Calculated properties

Q: What does DFT (r2SCAN) give for ZrInN2 (P4/mmm) (periodic 1/1 multilayer)?
A: The volume per atom is 12.6 Å³ per atom.

Task: estimate the DFT (PBEsol) result for fluorite-type SrF2.
Answer: volume per atom 15.9 Å³ per atom
In experiments on SrF2 (Fm-3m), the volume is 15.54 Å³/atom (diffraction).

Q: What does DFT (PBEsol) give for delafossite ScCuO2 (R-3m)?
A: The volume per atom is 12.5 Å³ per atom.
As measured, it has a volume of 12.75 Å³/atom (diffraction).

Task: estimate the DFT (PBEsol) result for BeCu2S2 (I4/mmm).
Answer: volume per atom 14.0 Å³ per atom